First-principles data

formula, space group, case, measured, functional, remark, result
Gd3PSe3, Pm-3m, temperature: 300, -, Boltzmann equation in r2SCAN, -, "mean width of the phonons, as a share of their frequency, at 300 K by the Boltzmann equation in r2SCAN 1.33 %; share of the lattice thermal conductivity that is tunnelling between modes at 300 K by the Boltzmann equation in r2SCAN 2.09 %"
BGaNi3, Pm-3m, "(100) surface plane, nonmagnetic calculation", -, r²SCAN, -, surface energy 1.30 J/m²
Ba16Ga7Nb8O48Sc, Fm-3m, -, -, r²SCAN, -, bulk modulus 168 GPa
C14 Be2V, P63/mmc, -, -, r²SCAN, -, formation energy -0.25 eV per atom
In2O7P2, P21/c, -, volume = 14.54 Å³/atom (diffraction), r2SCAN+rVV10, -, volume 14.4 Å³ per atom
In2Se3, Cc, -, "In2Se3 (alpha, layered rhombohedral (3R), R3m): band gap = 1.4 eV (photoluminescence)", HSE, -, computed band gap 1.40 eV
LiNaS3ScSeY, R3m, -, -, r²SCAN, -, volume 21.9 Å³ per atom
SeCl2 (selenium(II) chloride), P212121, -, -, r2SCAN+D4, -, volume 29.0 Å³ per atom
ZnAlON, R3m, -, -, HSE, or more, "least vertical distance from the electrons' band to the next, near its edge, in HSE06 3 eV"
Ag2O3Pd, P63cm, -, -, "AMSET without the carriers' screening of phonons (r2SCAN's bands fitted to HSE06's, with spin-orbit coupling)", -, share of polar phonons in the pure crystal's scattering of electrons at 900 K 86 %; ratio of the best axis's peak power factor with electrons at 900 K by AMSET to the worst axis's at that doping 2.2; peak power factor with electrons at 900 K by AMSET along the best axis 55.2 μW/(cm K²); conductivity with 10¹⁹ electrons per cm³ at 900 K by AMSET 45 S/cm; mobility with 10¹⁹ electrons per cm³ at 900 K by AMSET 28 cm²/(V s)
Ga2SbP, I-42d, "temperature: 900, bands: hse06, carriers: electrons, doping: 19", -, "AMSET without the carriers' screening of phonons (r2SCAN's bands fitted to HSE06's, with spin-orbit coupling)", -, rate at which polar phonons scatter electrons in the pure crystal at 900 K 28.0 per ps; Seebeck coefficient with 10¹⁹ electrons per cm³ at 900 K by AMSET -455 μV/K
BiLa9P6S2, R-3, -, -, r²SCAN, -, volume 28.3 Å³ per atom
AlPO4, P21, -, -, HSE, -, computed least direct gap 7.53 eV
MnBe, Pm-3m, "double counting: fixed, bands: r2scan, kelvin: 600, wavelength: 5000", -, "r2SCAN+DMFT at 600 K with a fixed double counting, paramagnetic, from the conductivity under 0.5 eV", -, plasma energy of the conductivity under 0.5 eV by DMFT 4.51 eV
Cu3Mg2Zn, P63/mmc, -, -, r²SCAN, -, width of the hyperbolic range of photon energy 0.00 eV; chroma C* 6; lightness L* 89; redness a* 0.00; yellowness b* 6; least plasma energy over polarisations 4.68 eV
Li16Cu32GaGe3Si12, Im-3m, -, -, r²SCAN, -, width of the clear window above the lowest plasmon 0.00 eV; width of the hyperbolic range of photon energy 0.00 eV; chroma C* 52; lightness L* 60; redness a* 50; yellowness b* -14
Ga2GeN4Zn, Pmn21, -, -, r²SCAN, -, formation energy -0.48 eV per atom
PbPtTi6, Pm-3, -, -, r²SCAN, -, density 8.42 g/cm³; energy above competing phases 19 meV/atom; cohesive energy 4.97 eV/atom; states at Fermi level 1.01 per eV per atom
Bi12CO20, R3, (21-31) surface plane, -, r²SCAN, -, surface energy 0.52 J/m²
Ca2Cl2O2, C2/m, -, -, HSE, -, computed band gap 5.59 eV
AlO6SiSr2, Fm-3m, -, -, r²SCAN, -, shear modulus 126 GPa; Young's modulus 312 GPa
Al2CoCu3O6, C2/m, -, -, HSE, -, computed least direct gap 2.99 eV
Ca3Co4Ge4, I-43m, "double counting: fixed, bands: r2scan, kelvin: 600, wavelength: 5000", -, r2SCAN+DMFT at 600 K with a fixed double counting, -, "paramagnet's gap in DMFT's optics 0.0 eV; reflectance at 5000 nm by DMFT 80 %; absorption coefficient at 5000 nm by DMFT 22.3 per μm; weight of the conductivity under 0.5 eV by DMFT, as a share of the bands' 96 %; solar absorptance of a flat surface by DMFT 48 %; daylight transmittance of a metal's 10 nm film by DMFT 28 %"
InNZr2 MAX phase, -, -, -, r²SCAN, -, net magnetic moment 0.00 μB per atom